| Crystal | Symmetry | Case | Functional | Result | observed |
|---|---|---|---|---|---|
| PtFe<sub>2</sub> | I4/mmm | (101) surface plane | r2SCAN | surface energy per unit area 1.96 J/m² | - |
| AlMnLaSrO<sub>6</sub> | F-43m | - | r2SCAN+rVV10 | ρ 6.21 g/cm^3; signed distance to the hull of all other phases (positive above) 0 meV atom⁻¹; E<sub>coh</sub> 6.25 eV/atom | - |
| AlZnHgCuTe<sub>4</sub> | I-4 | - | HSE06 with spin-orbit coupling | theoretical band-gap energy 1.26 eV | - |
| Pd<sub>7</sub>SrBrF<sub>15</sub> | R3 | - | r2SCAN0 | theoretical band-gap energy 3.66 eV | - |
| Hf<sub>2</sub>MgCaN<sub>4</sub> | R-3m | - | HSE06 | theoretical band-gap energy 1.76 eV | - |
| Cu<sub>4</sub>Ba<sub>3</sub>Si<sub>2</sub> | Cmmm | - | r2SCAN | ρ 5.30 g/cm^3; signed distance to the hull of all other phases (positive above) 131 meV atom⁻¹; E<sub>coh</sub> 3.60 eV/atom; electronic density of states at the Fermi level N(E<sub>F</sub>) 0.70 per eV per atom | - |
| WHf<sub>2</sub>B<sub>6</sub> | R-3m | - | r2SCAN | rigidity modulus 208 GPa; Young's modulus (Y) 501 GPa | - |
| KLiO | P63/mmc | (10-11) surface | HSE06, as a correction to r2SCAN | HSE06 ionization potential of the most stable surface 2.62 eV; depth of the HSE06 conduction band minimum below the vacuum level -1.57 eV | - |
| DyLaO<sub>2</sub>Cl<sub>2</sub> | P2<sub>1</sub>/m | - | r2SCAN+rVV10 | formation enthalpy -3.56 eV/atom | - |
| BeSnAsP | I212121 | - | r2SCAN+rVV10 | ρ 4.66 g/cm^3; signed distance to the hull of all other phases (positive above) 5 meV atom⁻¹; E<sub>coh</sub> 3.76 eV/atom | - |
| K<sub>2</sub>B<sub>3</sub>C<sub>13</sub> | P6/mmm | compare: mixture | LDA against the same mixture relaxed again | ΔE<sub>LDA</sub> vs. competing-phase mixture 52 meV atom⁻¹ | - |
| InZnY<sub>3</sub>CaSe<sub>8</sub> | R3m | (11-20) surface plane | r2SCAN+rVV10 | surface energy per unit area 0.75 J/m² | - |
| GaNiLa | P2<sub>1</sub>/c | - | r2SCAN | V/N 20.8 A^3/atom | volume 20.64 Å³/atom (diffraction) |
| Sc4Zr9S24 | C2/m | - | r2SCAN+rVV10 | V/N 23.0 A^3/atom | - |
| Al<sub>9</sub>Lu<sub>2</sub>Gd<sub>4</sub>SiO<sub>23</sub>N | C2 | - | r2SCAN | ρ 6.23 g/cm^3; signed distance to the hull of all other phases (positive above) 17 meV atom⁻¹; E<sub>coh</sub> 6.72 eV/atom | - |
| Pt<sub>24</sub>Mn<sub>7</sub>Th | Pm-3m | - | r2SCAN | largest atom-resolved magnetic moment 4.16 μB; saturation magnetisation μ_0M_s 0.77 T; magnitude of the spin polarization at the Fermi level 15 %; energy gain of the FM state over the most stable alternative spin configuration 12 meV per magnetic atom | - |
| Mg<sub>2</sub>BaAs<sub>2</sub> | I4/mmm | - | r2SCAN | magnetization M 0.00 μB/atom | - |
| hexagonal Al<sub>4</sub>SiC<sub>4</sub> | - | - | HSE06 | V/N 11.2 A^3/atom | volume 11.20 Å³/atom (298 K, diffraction) |
| LiZn6Mo16TcO56 | P1 | - | HSE06 | theoretical band-gap energy 1.97 eV | - |
| Cu<sub>2</sub>TlSiSe<sub>4</sub> | I-42m | - | r2SCAN+rVV10 | rigidity modulus 14 GPa; Young's modulus (Y) 37 GPa | - |
| Cr<sub>2</sub>O<sub>5</sub>Te | P-1 | start: r²SCAN | DFT (r2SCAN) | band gap of the r2SCAN starting point for G0W0 1.42 eV | - |
| Sc<sub>2</sub>ZnSe<sub>4</sub> | Fd-3m | (310) surface plane | r2SCAN | surface energy per unit area 0.64 J/m² | - |
| IrNiO<sub>3</sub> | R3c | - | r2SCAN | V/N 10.2 A^3/atom | - |
| LiHCO<sub>3</sub> | P-1 | - | the RPA on parting layers (on PBEsol's orbitals, with r2SCAN+rVV10's spacing and relaxation) | ACFDT-RPA exfoliation energy E<sub>exf</sub> 46.7 meV/Å^2 | - |
| CuTa<sub>16</sub>Ge<sub>4</sub>C<sub>8</sub>Se<sub>8</sub> | P6<sub>3</sub>/mmc | (0001) surface plane | the study of adsorption in HSE06 (starting from r2SCAN's structures) | E<sub>ad</sub> of O using HSE06 2.95 eV | - |
| half-Heusler PtYSb | - | - | HSE06 | theoretical smallest direct band-gap energy E<sub>g</sub>,dir 0.89 eV | band gap 0.16 eV (high-temperature resistivity) |
| HgCd2ZnO4 | P1 | - | r2SCAN | V/N 13.4 A^3/atom | - |
| AcAsS | Pnma | - | r2SCAN | rigidity modulus 42 GPa; Young's modulus (Y) 105 GPa | - |
| Zr<sub>2</sub>CaO<sub>4</sub> | Cmcm | (130) surface plane | r2SCAN | vacuum work function 2.55 eV | - |
| BeMgTe<sub>2</sub> | Pna2<sub>1</sub> | (110) surface plane | r2SCAN | surface energy per unit area 0.32 J/m² | - |
| In<sub>2</sub>Se<sub>7</sub> | P2<sub>1</sub>2<sub>1</sub>2<sub>1</sub> | - | r2SCAN+rVV10 | ρ 4.84 g/cm^3; signed distance to the hull of all other phases (positive above) 62 meV atom⁻¹; E<sub>coh</sub> 3.00 eV/atom | - |
| AgCuNa<sub>4</sub>Sb<sub>2</sub> | Pmma | - | HSE06 | theoretical smallest direct band-gap energy E<sub>g</sub>,dir 1.01 eV; theoretical fundamental gap including spin–orbit effects 0.98 eV | - |